First-principles data

According to SevenNet-l3i5 (machine-learned potential), CsBe2BO3F2 (R32) has an average volume per atom of 14.2 Å^3/atom. Experimentally, it has a volume of 13.58 Å³/atom (293 K, diffraction). According to RPBE+D3, hexagonal GaN (+2% equibiaxial strain in (0001)) has an E_strain of 10.87 meV/atom and an average of the two in-plane principal stresses (tension taken as positive) of 7.316 GPa. According to PBE+U, monoclinic FeMn2F10 (Pc) has a magnetic moment per atom of 0.92 μ_B/atom. According to PBE, rhombohedral SrMgOS (R3m) (under 12 GPa) (remark: doubtful) has a conduction-band effective mass of 0.36 m_0. According to r2SCAN, rhombohedral CdSnO3 (R32) (remark: without LO-TO splitting) has a highest Γ-point phonon frequency of 641 cm-1. At the GW (G0W0@PBE) level, 2H-SnS2 (P-3m1) shows a calculated band-gap energy of 2.02 eV. Experimentally, SnS2 (P-3m1) has a band gap of 2.2 eV (2H, indirect). At the PBE+D3 level, otavite (CdCO3) (-1.2% equibiaxial strain in (10-10)) shows an average volume per atom of 11.6 Å^3/atom. Measurements on unstrained CdCO3 (R-3c) find a volume of 11.39 Å³/atom (diffraction). According to r2SCAN, monoclinic In6Se7 (P2_1/m) has an E_form of -0.64 eV per atom. At the LDA level, trigonal TaW2Mo2C5 (P3m1) (ordered, space group P3m1, 7% unlike pairs) shows a density of states within about 0.4 eV of the Fermi energy of 0.296 states/eV per atom. According to SevenNet-0 (machine-learned potential), monoclinic ordered Cd0.5Zn0.5O (Cm) (sheared by +1.12% between the [010] and [100] axes) has an E_strain of 0.134 meV/atom and a τ of 0.263 GPa. According to PBE, monoclinic AgInCuSn (Pm) (under 2 GPa) has an average volume per atom of 20.4 Å^3/atom. According to PBE+D3(BJ), tetragonal PbF4 (I4/mmm) (under 2 GPa) has a static relative permittivity of 11.6.